HSE12 run on Ga2TeSe (space group C2/m), sheet, 2 layers finished: calculated Eg^dir = 2.158 eV, harmonic mean of the directional hole effective masses = 2.090 m_0; vs experiment: GaTe0.5Se0.5 (alloy, monoclinic, C2/m): band gap 1.8 eV (nanostructure, photoluminescence)
r²SCAN+SOC run on trigonal Pt2LaB (space group No. 153), strontium incorporated on the lanthanum sublattice, substitution level 1/9 (remark: doubtful: it includes the strain energy of another functional's geometry) finished: substitution energy = 0.7 eV
HISS run on fluorite-type UN2 finished: calculated largest spacing between adjacent energy levels near the Fermi level = 1.825 eV, calculated E_LUMO − E_HOMO = 1.825 eV
HSEsol run on monoclinic Pd8SbP2 (100) surface (space group No. 12), 7.1 Å thick film finished: calculated bandgap energy = 0.0 eV
r2SCAN meta-GGA run on cubic Ru6Hf2C (111) surface (space group No. 225), 18.3 Å thick film finished: workfunction = 4.7 eV
DFT (PBEsol) run on Sc2CoAl3 (space group P63/mmc) finished: density of states N(E) averaged over approximately EF ± 0.4 eV = 0.754 states/eV per atom, G_Hill = 81.27 GPa, modulus of elasticity (Hill average) = 196.0 GPa, stiffness matrix element C11 = 206.3 GPa, stiffness matrix element C12 = 59.94 GPa, stiffness matrix element C13 = 59.28 GPa
MS-B86bl run on NaBaNb2O6 (space group P4/mmm) (remark: doubtful: it includes the strain energy of another functional's geometry) finished: enthalpy of formation = -2.6 eV per atom
WC run on tetragonal La4CaN4 (100) surface (space group No. 87), 8.2 Å thick film finished: calculated bandgap energy = 0.0 eV
HSE06 hybrid DFT run on orthorhombic ordered Ga0.75Al0.25P0.75Sb0.25 (space group No. 38), tin incorporated on the aluminum sublattice, substitution level 1/4 finished: substitution energy = 2.1 eV
sX-LDA run on tetragonal YbOBr (space group No. 129) finished: volume = 18 Å³ per atom; vs experiment: volume 19.84 Å³/atom (diffraction)
DFT (PBEsol) run on cubic AgPd4Sr (space group No. 216), calcium incorporated on the strontium sublattice, substitution level 1/4 finished: substitution energy = -0.3 eV
PET-OMat-S+D3(BJ) (machine-learned potential) run on monoclinic InBr3 (space group No. 12) finished: volume = 31 Å³ per atom; vs experiment: volume 30.33 Å³/atom (diffraction)
DFT (PBEsol) run on VAu5 (space group P2/m) finished: aggregate compressional wave velocity VP = 3.513 km/s, transverse acoustic velocity vT in polycrystalline form = 1.432 km/s, Debye temperature (elastic) = 189.1 K
HSE06 hybrid DFT run on rhombohedral NiPt2Co (11-20) surface (space group No. 166), 12.0 Å thick film (remark: doubtful: it includes the strain energy of another functional's geometry) finished: γ_surf = 2.0 J/m2
HISS+SOC run on monoclinic Ag3RbTe2 (110) surface (space group No. 12), 13.0 Å thick film finished: EA = 2.9 eV
r2SCAN meta-GGA run on tetragonal CoFe4Sb4 (space group No. 87) finished: magnetic moment = 1.2 Bohr magnetons per atom
r2SCAN meta-GGA run on tetragonal IrThSi3 (space group No. 107), neutral hydrogen interstitial, 25-atom supercell, -2% in-plane biaxial strain, (001)-oriented in the ordered crystal's frame, pure-element reservoirs (remark: doubtful: it includes the strain energy of another functional's geometry) finished: defect formation enthalpy ΔHf = 1.1 eV
PET-OMat-S (machine-learned potential) run on trigonal AlGa5N5As (space group No. 143) finished: bulk modulus B0 = 139 GPa
r2SCAN meta-GGA run on Y4Ag (space group I4/m), neutral Y interstitial, 25-atom cell, Ag-rich finished: defect formation enthalpy ΔHf = 2.4 eV
HSE06 hybrid DFT run on monoclinic Al2Cu2Ni (010) surface (space group No. 8), 7.1 Å thick film (remark: doubtful: it includes the strain energy of another functional's geometry) finished: γ_surf = 1.7 J/m2
r2SCAN meta-GGA run on CaZrP2O8 (space group C2/m) finished: bulk modulus B0 = 71 GPa
AM05 run on Ir3Si (space group I4/mcm), Cd substituting for Ir (12-fold site), 4.17% Cd finished: density of states N(E) averaged over approximately EF ± 0.4 eV = 0.539 states/eV per atom
r2SCAN meta-GGA run on CuAu3Hf2, (110) slab, approx. thickness 7 Å, Pd instead of the outermost Au finished: workfunction = 4.2 eV
HSE06 hybrid DFT run on kusachiite (CuBi2O4), selenium incorporated on the oxygen sublattice, substitution level 1/16 (remark: not the ground state) finished: calculated largest spacing between adjacent energy levels near the Fermi level = 2.062 eV, calculated E_LUMO − E_HOMO = 2.062 eV, M_tot per cell = 4 Bohr magnetons, highest spin moment of any atom = 0.717 Bohr magnetons; vs experiment: undoped CuBi2O4 (P4/ncc): band gap 1.7 eV
PBEsol+DMFT run on CrAl3 (space group I4/mmm), W substituting for Cr, 1 in 8 finished: maximum long-time d-shell magnetic moment in the paramagnetic phase = 1.912 Bohr magnetons, largest unscreened (instantaneous) d-shell local moment = 2.602 Bohr magnetons
r²SCAN+D3(BJ) run on monoclinic ordered Hf0.5Zr0.25Ti0.25Se2 (space group No. 12) finished: volume = 25 Å³ per atom
CHGNet 0.3.0 (machine-learned potential) run on trigonal CrTl2F6 (11-20) surface (space group No. 164), 8.7 Å thick film finished: γ_surf = 0.1 J/m2
DFT (PBEsol) run on Ba4Ag8SnBiAs6 (space group I-42m) finished: E_mix (ref. Ba2Ag4BiAs3 and Ba2Ag4SnAs3, both P-4m2) = 1.210 meV per atom
DFT-LDA run on orthorhombic Sc5As4Se (space group No. 71), neutral oxygen interstitial, 30-site supercell, all Δμ = 0 relative to the elemental phases (remark: doubtful: it includes the strain energy of another functional's geometry) finished: defect formation enthalpy ΔHf = -2.6 eV
PBEsol+DMFT run on tetragonal Co2B (space group No. 140), iridium incorporated on the cobalt sublattice, substitution level 1/16 finished: maximum long-time d-shell magnetic moment in the paramagnetic phase = 0.536 Bohr magnetons, largest unscreened (instantaneous) d-shell local moment = 1.519 Bohr magnetons
mTASK run on Cs2NaFeCl6 (space group I4/mmm), Se substituting for Cl, 1 in 18 finished: M_tot per cell = 14 Bohr magnetons, highest spin moment of any atom = 4.203 Bohr magnetons
r2SCAN meta-GGA run on rhombohedral Al6GaN3P4 (space group No. 160), neutral missing aluminum atom (site 1 of 6), supercell size: 42 atoms finished: largest displacement of a host atom = 0.350 Å